GGA-PBEsol run on ZrPbSi3Ge5 (space group Imm2) (remark: doubtful: the cell and its end members may not have kept one structure) finished: mixing energy relative to Pb2Si3Ge5 and Zr2Si3Ge5 in the I-4m2 structure = 1.913 meV per atom
GGA-PBEsol run on zincblende gallium phosphide, (110) facet, 11.5 Å thick film finished: ionization energy = 5.32 eV [expt.: ionisation energy = 6.01 eV ((110) face)]
GGA-PBE run on Ba3Zn2As4 (space group C2/m, monoclinic), (010) facet, 9.0 Å thick film finished: mean distance to the closest neighbouring atom = 2.709 Å, slab thickness d between the centres of the outermost atoms = 6.907 Å, separation of the closest pair of atoms = 2.445 Å
GGA-PBEsol run on BiPd (space group P63/mmc, hexagonal), (10-10) facet, 7.4 Å thick film finished: surface energy = 0.84 J/m^2
DFT-LDA run on MoTeSe (space group C2/m), sheet, 1 layer finished: electron affinity (EA) = 3.77 eV
DFT-LDA run on LiMg2Ga (space group Fm-3m, cubic), (110) facet, 4.6 Å thick film (remark: doubtful) finished: DOS within ~0.2 eV of EF = 0.273 states/eV per atom
PET-OMAD-S (machine-learned potential) run on BaMg2N2 (space group P2/m, monoclinic), (110) facet, 10.7 Å thick film finished: surface energy = -0.17 J/m^2
PBE0@PBE run on 2H-silicon carbide, (10-10) facet, 13.3 Å layer with hydrogen surface passivation finished: calculated smallest direct gap = 4.647 eV [expt.: bulk SiC (cubic, F-43m): smallest direct gap = 6.0 eV (300 K)]
r²SCAN+D3(BJ) run on MgSnO2 (space group Pm, monoclinic), neutral O-site vacancy (VO) (site 4 of 6), calculated in a cell of 24 atoms finished: mean radial displacement of the defect's first coordination shell (positive outward) = 0.014 Å, largest atomic shift in the host crystal = 0.046 Å
GGA-PBEsol run on spherocobaltite (cobalt carbonate) (remark: not the ground state) finished: length of lattice vector a = 4.621 Å, length of lattice vector c = 14.59 Å [expt.: a = 4.662, c = 14.963 Å (calcite type)]
MS2 run on t-hafnium oxide, (100) facet, 7.1 Å thick film finished: ionization energy = 5.98 eV
AM05 run on calcium stannate (space group R-3, rhombohedral), (0001) facet, 20.3 Å thick film finished: ionization energy = 4.06 eV [expt.: CaSnO3 (Pnma): ionisation energy = 8.305 eV (film, 12 nm, in situ UPS)]
rev-vdW-DF2 run on titanium trisulfide (space group P21/m, monoclinic) finished: calculated maximum bandgap in the neighbourhood of the Fermi energy = 0.227 eV, calculated electronic gap between occupied and empty levels = 0.227 eV [expt.: band gap = 1.07 eV (optical absorption)]
HSE06@PBE run on 2H-aluminum nitride, (11-20) facet, 7.8 Å thick film finished: calculated smallest direct gap = 4.019 eV [expt.: bulk AlN (2H, P63mc): band gap = 6.2 eV (direct)]
MACE-MPA-0 (machine-learned potential) run on ordered Zn0.5Cd0.5TiO3 (space group R3, rhombohedral), neutral Zn-site vacancy (VZn), 40 atoms per supercell, pure elements as reference finished: defect formation energy = 3.95 eV
GGA-PBEsol run on ordered In0.5Al0.5P0.5As0.5 (space group R3m, rhombohedral), (11-20) facet, 6.2 Å thick film finished: calculated bandgap = 0.50 eV
PBE+D3(BJ) run on Cd2AsI (space group P3m1, trigonal) (remark: without LO-TO splitting) finished: highest optical phonon frequency at Γ = 207 cm⁻¹
GGA-PBE run on FeCo, (110) film, about 8 Å thick, with Al for the outermost Co finished: calculated bandgap = 0.00 eV
GGA-PBEsol run on lead(II) oxide, two-dimensional crystal finished: ionization energy = 4.84 eV
GGA-PBE run on ilmenite-type LiNbO3 (space group R-3), (11-20) surface, 7.8 Å film (remark: doubtful: it includes the strain energy of another functional's geometry) finished: surface energy = 0.79 J/m^2
GGA-PBE run on ordered AlP0.5As0.5 (space group Cm, monoclinic), Te-on-As substitution (TeAs) (site 2 of 2), 1/12 substitution finished: substitution energy = 1.15 eV
PET-OMat-S (machine-learned potential) run on MnFeNi (space group I4mm, tetragonal) (remark: not the ground state) finished: elastic stiffness constant C44 = 101.4 GPa
SevenNet-l3i5 (machine-learned potential) run on ordered Ga0.5Al0.5As (space group P3m1, trigonal), (11-20) facet, 4.0 Å thick film finished: surface energy = 0.49 J/m^2
rev-vdW-DF2 run on PbSnO2 (space group P4mm), sheet, 3 layers (remark: doubtful: the gap is so narrow that the bands may be crossed or inverted) finished: calculated smallest direct gap = 0.056 eV